ordered Ge$_{0.8}$Si$_{0.2}$ (Cm), P dopant on a Si site (PSi) (site 2 of 2), substitution level 1/6 by PBEsol+D3(BJ) => calculated largest energy gap near the Fermi level 0.231 eV, calculated occupied-unoccupied gap 0.000 eV; vs experiment: undoped Ge0.8Si0.2 (diamond, random alloy, Fd-3m): band gap = 0.85 eV (300 K)
Tl$_{2}$ThLi$_{2}$S$_{4}$ (C2/m), neutral S antisite on the Tl site (STl), 36-site supercell by GGA-PBEsol => calculated largest energy gap near the Fermi level 1.917 eV, calculated occupied-unoccupied gap 0.000 eV
monoclinic WO$_{3}$ (P2$_{1}$/c), Se dopant on a W site (SeW) (site 2 of 2), substitution level 1/8 by DSH => calculated largest energy gap near the Fermi level 3.256 eV, calculated occupied-unoccupied gap 3.256 eV; vs experiment: WO3 (P21/c): band gap = 2.7 eV (n-type)
ordered Ga$_{0.75}$Al$_{0.25}$As$_{0.875}$Sb$_{0.125}$ (Pmm2), Se dopant on an As site (SeAs) (site 3 of 4), substitution level 1/14 by HSE => calculated largest energy gap near the Fermi level 1.130 eV, calculated occupied-unoccupied gap 0.000 eV
NbY$_{3}$O$_{7}$ (C222$_{1}$), neutral vacant Nb site (VNb), 44-site supercell by HSE => calculated largest energy gap near the Fermi level 2.090 eV, calculated occupied-unoccupied gap 0.564 eV, total spin moment m$_{s}$ of the cell 5 Bohr magnetons, highest spin magnetic moment among all atomic sites 0.993 Bohr magnetons
Bi$_{3}$O$_{5}$ (P$\bar{1}$) by r²SCAN => calculated largest energy gap near the Fermi level 1.514 eV, calculated occupied-unoccupied gap 1.514 eV
SrSc2O4 (Cmcm) by optB88-vdW => calculated largest energy gap near the Fermi level 2.771 eV, calculated occupied-unoccupied gap 2.771 eV
Cs$_{2}$SbOF$_{5}$ (I4mm), Rb dopant on a Cs site (RbCs), substitution level 1/8 by B1WC => calculated largest energy gap near the Fermi level 4.951 eV, calculated occupied-unoccupied gap 4.951 eV
Ruddlesden-Popper ZrBa$_{2}$O$_{4}$, Ce dopant on a Zr site (CeZr), substitution level 1/5 by DD-RSH-CAM => calculated largest energy gap near the Fermi level 6.025 eV, calculated occupied-unoccupied gap 6.025 eV
Na$_{2}$KP (Pmmn), neutral interstitial F (F$_{i}$), 32-site supercell by HSE (remark: doubtful: a hybrid seldom loses a moment, so this one has probably kept a false state from its start) => calculated largest energy gap near the Fermi level 0.781 eV, calculated occupied-unoccupied gap 0.000 eV, total spin moment m$_{s}$ of the cell 0.000 Bohr magnetons, highest spin magnetic moment among all atomic sites 0.092 Bohr magnetons
In5AlP6 (C2), Sn substituting for P (site 3 of 3), 1 in 18 by r²SCAN => calculated largest energy gap near the Fermi level 0.983 eV, calculated occupied-unoccupied gap 0.000 eV
MgSiO$_{3}$ post-perovskite, C dopant on a Si site (CSi), substitution level 1/6 by DSH => calculated largest energy gap near the Fermi level 7.347 eV, calculated occupied-unoccupied gap 7.347 eV; vs experiment: undoped MgSiO3 (enstatite, Pbca): band gap = 8.8 eV (300 K, normal-incidence specular reflectance)
TiCdO$_{3}$ (Pmc2$_{1}$), Zr dopant on a Ti site (ZrTi), substitution level 1/8 by AK13 => calculated largest energy gap near the Fermi level 2.788 eV, calculated occupied-unoccupied gap 2.788 eV; vs experiment: undoped TiCdO3 (Pnma): band gap = 2.8 eV (powder, diffuse reflectance)
K$_{5}$H$_{4}$F (Immm), Cl dopant on a F site (ClF), substitution level 1/5 by HSE => calculated largest energy gap near the Fermi level 4.713 eV, calculated occupied-unoccupied gap 4.713 eV
ordered Mg$_{0.5}$Zn$_{0.5}$Se$_{0.5}$Te$_{0.5}$ (R3m) by HSE => calculated largest energy gap near the Fermi level 1.469 eV, calculated occupied-unoccupied gap 1.469 eV
ordered Cd$_{0.5}$Hg$_{0.25}$Zn$_{0.25}$Se (Amm2) by mBEEF => calculated largest energy gap near the Fermi level 0.695 eV, calculated occupied-unoccupied gap 0.695 eV
Cd$_{5}$PbS$_{2}$Se$_{4}$ (Cm), neutral vacant Cd site (VCd) (site 5 of 5), 36-site supercell by GGA-PBEsol => calculated largest energy gap near the Fermi level 0.700 eV, calculated occupied-unoccupied gap 0.083 eV
BiLi$_{2}$RbCl$_{6}$ (R$\bar{3}$), Si dopant on a Bi site (SiBi), substitution level 1/4 by B1WC => calculated largest energy gap near the Fermi level 2.362 eV, calculated occupied-unoccupied gap 1.340 eV, total spin moment m$_{s}$ of the cell 1 Bohr magnetons, highest spin magnetic moment among all atomic sites 0.308 Bohr magnetons
Rb$_{2}$TeN$_{2}$ (C2/c) by DFT-LDA => calculated largest energy gap near the Fermi level 1.523 eV, calculated occupied-unoccupied gap 1.523 eV
ordered Mg$_{0.25}$Hg$_{0.75}$Te (Pmn2$_{1}$), neutral vacant Te site (VTe) (site 2 of 3), 32-site supercell by GW (G0W0@r2SCAN) => calculated largest energy gap near the Fermi level 1.243 eV, calculated occupied-unoccupied gap 1.243 eV
MnZrSr$_{2}$O$_{6}$ (Fm$\bar{3}$m), S dopant on an O site (SO), substitution level 1/24 by PBEsol+U (remark: not the ground state) => calculated largest energy gap near the Fermi level 0.867 eV, calculated occupied-unoccupied gap 0.867 eV
tetragonal perovskite TiSnO$_{3}$, Cu dopant on a Sn site (CuSn), substitution level 1/8 by DD-PBE0 => calculated largest energy gap near the Fermi level 1.788 eV, calculated occupied-unoccupied gap 1.788 eV, total spin moment m$_{s}$ of the cell 1 Bohr magnetons, highest spin magnetic moment among all atomic sites 0.661 Bohr magnetons; vs experiment: undoped TiSnO3 (R-3): band gap = 1.82 eV (powder, diffuse reflectance)
orthorhombic Bi$_{2}$SiO$_{5}$ (Cmc2$_{1}$), Ge dopant on a Bi site (GeBi), substitution level 1/8 by HSE => calculated largest energy gap near the Fermi level 2.134 eV, calculated occupied-unoccupied gap 2.134 eV, total spin moment m$_{s}$ of the cell 1 Bohr magnetons, highest spin magnetic moment among all atomic sites 0.182 Bohr magnetons
chalcopyrite ZnSnP2 (I-42d), Se substituting for Sn, 1 in 10 by B3PW91 => calculated largest energy gap near the Fermi level 1.736 eV, calculated occupied-unoccupied gap 1.736 eV; vs experiment: ZnSnP2 (chalcopyrite, I-42d): band gap = 1.45 eV (300 K, direct, undoped)